Simulation summary

DFT (PBE) gives PtNi (#156) ((11-20)-plane biaxial strain: +1.6%) a volume of 13.9 Å³ per atom.
DFT (PBE) gives KF (Fm-3m) (+3.6% biaxial strain in the (111) plane, other dimensions held) an energy relative to the unstrained cell of 8.395 meV/atom and a mean in-plane stress, positive in tension of 2.077 GPa.
DFT-LDA gives β-Zr2N2S (uniaxial strain ∥ [1-100]: +3%) a hole mass (harmonic mean over directions) of 0.462 m_e, an energy relative to the unstrained cell of 7.619 meV/atom and a uniaxial stress, positive in tension of 5.854 GPa.
DFT (PBE) gives α-sodium manganese(III) oxide (remark: not the ground state) a mean distance from the Mn site to its 4 nearest neighbours of 1.930 Å.
r2SCAN meta-GGA predicts that t-tellurium has a volume of 36.0 Å³ per atom. In the lab, it shows a volume of 34.00 Å³/atom (diffraction).
PBE0@PBE predicts that Al3GaIn2N6 (#8) (uniaxial strain ∥ [010]: +1.6%) has a calculated smallest direct gap of 3.193 eV.
PET-OMAD-S (machine-learned potential) predicts that SnSi3Ge4 (#38) (under biaxial strain of -3% in the (010) plane, other dimensions fixed) has an energy relative to the unstrained cell of 21.73 meV/atom and a mean in-plane stress, positive in tension of -5.411 GPa.
PET-MAD-S 1.6 (machine-learned potential) gives ZrSi3 (#139) (at the lattice parameters of ZrGa3) a lowest optical phonon at the zone centre (negative if imaginary) of -63.45 cm⁻¹.
r2SCAN meta-GGA gives ZrFeAgF7 (#63) a largest spin moment on one atom of 3.720 μB.
DFT (PBE) predicts that TaSi3C4 (P3m1) (-0.8% uniaxial strain along [0001]) has a volume of 11.5 Å³ per atom.
SevenNet-0+D3(BJ) (machine-learned potential) predicts that ZrHf3O8 (#38) has a volume of 11.1 Å³ per atom.
DFT (PBEsol) gives MoW2Si6 (#21) a formation energy of -0.45 eV per atom.